{"formula": "Ba2ZnMoO6", "sg": "Fm-3m", "xc": "DFT (PBEsol)", "remark": "without LO-TO splitting", "ω_max(Γ) [1/cm]": 777, "experiment": "highest zone-centre phonon 785 cm⁻¹ (powder, Raman)"}